Calculated properties

PbAg2S2 [P-3m1]; DFT (PBEsol); E_f -0.22 eV per atom
ordered AlP0.5Sb0.5 [P-4m2], uniaxial strain ε = -0.75% along [001]; DFT (LDA) (remark: doubtful); electron effective mass m* 0.21 m₀
antifluorite beryllium carbide, biaxially strained by +0.8% in the (001) plane; HSE06@PBE; calculated minimum direct band gap 4.934 eV
rock-salt CdS [Fm-3m]; DFT (PBEsol); bulk modulus 84 GPa [measured: CdS (wurtzite, P63mc): bulk modulus 62.7 GPa]
PtCu2Al [Fm-3m]; MACE-MPA-0 (machine-learned potential); cell volume per atom 13.5 Å³ per atom
TlBiTeSe [C2/m]; rev-vdW-DF2; cell volume per atom 33.1 Å³ per atom
CuAu-ordered In0.5Ga0.5Sb; hybrid DFT (HSE06) (remark: doubtful: it includes the strain energy of another functional's geometry); ΔE_mix vs. F-43m GaSb and F-43m InSb 17.83 meV atom⁻¹
TaMoCO [P3m1]; DFT (PBEsol) (remark: doubtful); direction-averaged ω_p 4.776 eV; Drude plasma frequency for light polarized in the basal plane 5.562 eV
CaCN2 (calcium cyanamide) [R-3m]; PBE0@PBE; calculated minimum direct band gap 6.416 eV
Rb4Br3F [Pm-3m]; revPBE (remark: doubtful); directional harmonic mean hole mass ⟨1/m_h*⟩⁻¹ 6.293 m₀
ScMg4 [I4/m]; DFT (PBEsol); cell volume per atom 22.6 Å³ per atom
NaTlS2 [R-3m]; r2SCAN0; calculated minimum direct band gap 2.596 eV
Li2CN2 (lithium carbodiimide) [I4/mmm]; GW (G0W0@PBE) (remark: doubtful: the step to a band edge, which was taken from another method's bands, may not hold here); calculated VBM–CBM gap 5.91 eV
PtAl5 [P4/mmm]; DFT (r2SCAN); density of states within about 0.2 eV of the Fermi energy 0.363 states/eV per atom
ζ′-Au5Sn; DFT (PBEsol); calculated VBM–CBM gap 0.00 eV [measured: band gap 0 eV (a metal, no gap)]
hcp Sc [P63/mmc], -4.5% uniaxial strain along [0001], other dimensions held; DFT (r2SCAN); ρ_ab (phonon-limited, 300 K) 67.02 micro-ohm cm; ρ_c (phonon-limited, 300 K) 26.36 micro-ohm cm; electron-phonon mass enhancement parameter λ 0.580; conduction-electron mean free path at 300 K 2.228 nm [measured: unstrained Sc (P63/mmc): resistivity 70.9 μΩ cm (in the basal plane, 295 K, handbook value); unstrained Sc (α, P63/mmc): resistivity 26.9 μΩ cm (single crystal, along c, 298 K)]